Calculations on the (001) surface of TaNbGe [Pnma] (16.9 Å film) with HSE yield a theoretical bandgap of 0.0 eV.

With r²SCAN, we obtain for the (001) facet of orthorhombic Ga1 Pd1 Y1 [Pnma] (3.8 Å thick film) a theoretical bandgap of 0.0 eV.

With r2SCAN+rVV10, we obtain for tetragonal Au1 Cu3 Pd2 [P4/mmm] a theoretical bandgap of 0.0 eV.

Calculations on KSO4 [P-1] with DSH yield a theoretical bandgap of 9.9 eV.

Calculations on the (010) surface of Sc2IrCoGa4 [Amm2] (10.2 Å film) with vdW-DF3-opt2 yield a theoretical bandgap of 0.0 eV.

With MS-PBEl, we obtain for the (110) facet of tetragonal Ga1 Mg1 Ni2 [P4/mmm] (8.3 Å thick film) a theoretical bandgap of 0.0 eV.

With r2SCAN+D3(BJ), we obtain for a nanosheet of 1T-titanium(IV) telluride (3L) a theoretical bandgap of 0.0 eV. Measurements on bulk TiTe2 (P-3m1) find a band gap of 0 eV (metallic, no gap).

Calculations on monoclinic Bi2 In6 Sb1 Se3 [C2/m] with BEEF-vdW yield a theoretical bandgap of 0.0 eV.

Calculations on the (001) facet of orthorhombic indium(II) iodide (InI₂) [Pnna] (16.6 Å thick film) with HSE yield a theoretical bandgap of 2.9 eV.

With r²SCAN, we obtain for tetragonal La1 Mn1 P2 Ru1 [I4̄m2] a theoretical bandgap of 0.0 eV.

With HSE, we obtain for the (10-11) surface of WN2 [P6422] (11.9 Å film) a theoretical bandgap of 0.6 eV.

With r²SCAN, we obtain for the (001) facet of monoclinic Al1 K1 S2 [C2/c] (7.6 Å thick film) a theoretical bandgap of 3.5 eV.

Calculations on the (112̄0) facet of rhombohedral Ba2 Ga2 Sr1 Zn2 [R3̄m] (9.0 Å thick film) with r²SCAN yield a theoretical bandgap of 0.0 eV.

Calculations on the (100) facet of orthorhombic Bi1 Fr1 Pb1 [Imm2] (10.3 Å thick film) with HSE12 yield a theoretical bandgap of 1.1 eV.

Calculations on B19 MoIr with optB88-vdW yield a theoretical bandgap of 0.0 eV. In the lab, it shows a band gap of 0 eV (a metal, no gap).

Calculations on the (101̄0) facet of hexagonal Au3 Cu2 In3 Pd1 [P6̄2m] (13.2 Å thick film) with GGA-PBEsol yield a theoretical bandgap of 0.0 eV.